Calculated properties

Formula & Space group & System & Method & Computed smallest direct gap [eV] & measured \\
\hline
Ta2O5 & Cmmm & (010) surface, 19.5 Å film & GGA-PBE & 1.976 & bulk Ta2O5 (Amm2): band gap 4.0 eV (powder, diffuse reflectance) \\
trigonal Cd$_2$HgS$_2$Se & P3m1 & (11-20) facet, 4.2 Å film & HSE & 2.655 & - \\
HfPtS4 & C2/m & sheet, 1 layer & PBE+D3(BJ) & 1.105 & - \\
TiO2 & Pnma & (010) surface, 3.8 Å film & HSE03 & 4.867 & bulk TiO2 (anatase, I41/amd): smallest direct gap 3.5 eV \\
hexagonal ZnLiSb & P6$_3$mc & (11-20) facet, 8.7 Å film & r²SCAN & 1.135 & - \\
tetragonal GaCu$_2$BS$_4$ & I-4 & - & GGA-PBEsol & 1.827 & - \\
zircon-type HfSiO$_4$ & - & (110) facet, 11.6 Å film & r2SCAN+rVV10 & 5.120 & - \\
rhombohedral ordered Ga$_{0.5}$Al$_{1.5}$O$_3$ & R-3 & (11-20) facet, 4.8 Å film & PBE0@PBE & 5.509 & Ga0.5Al1.5O3 (alloy, R-3c): band gap 7.88 eV (film, XPS energy-loss onset) \\
tetragonal CaC$_2$ & I4/mmm & (001) facet, 6.3 Å film & HSE & 3.784 & - \\
monoclinic HgPSe$_3$ & C2/c & atomically thin sheet, 2 layers & HSE06@PBE & 2.052 & - \\
orthorhombic SnCa$_2$O$_4$ & Pbam & (010) facet, 14.5 Å film & PBE+D3(BJ) & 2.772 & bulk SnCa2O4 (Pbam): band gap 5.05 eV \\
SiO$_2$ & - & slab model of the (001) surface, about 8 Å thick, with Sn for the outermost Si & HSE & 1.617 & - \\
cubic LaH$_3$ & Fm-3m & (110) facet, 7.9 Å film & LDA & 0.913 & bulk LaH3 (Fm-3m): optical gap 1.87 eV \\
TiSn2S6 & C2/m & sheet, 2 layers & PBE+D3(BJ) & 0.922 & - \\
BTaO4 & I41/amd & (110) surface, 6.6 Å film & GGA-PBEsol & 3.408 & - \\
γ-GaSe & R3m & atomically thin sheet, 3 layers & vdW-DF-cx & 1.487 & GaSe (R3m): band gap 3.5 eV (film, doped, 1 layer, 77 K, Scanning tunnelling spectroscopy) \\